We ran PBEsol on ordered In0.5Ga0.5S (Pmn2_1, no. 31) (remark: without LO-TO splitting) and found that its maximum zone-center phonon frequency (no LO-TO splitting) is 362 cm-1.

When ZnGeN2 (R3m, no. 160) is calculated with MACE-MPA-0+D3(BJ) (machine-learned potential) (remark: without LO-TO splitting), the maximum zone-center phonon frequency (no LO-TO splitting) is 729 cm-1. Measurements on ZnGeN2 (Pna21) find a highest zone-centre phonon of 785.9 cm⁻¹ (single crystal, polarized micro-Raman).